rock-salt AlAs (Fm-3m, cubic); revTPSS; volume 18 Å³/atom [measured: AlAs (F-43m): volume 22.67 Å³/atom (diffraction)]
Cs2AuGaCl6 (Fm-3m, cubic); DFT (PBE); volume 28 Å³/atom
KLaCd2O4 (P4/mmm), +1% uniaxial strain along [100]; SevenNet-0 (machine-learned potential); volume 17 Å³/atom
ZrNb5CN5 (P3m1, trigonal); PET-MAD-S 1.6 (machine-learned potential); volume 11 Å³/atom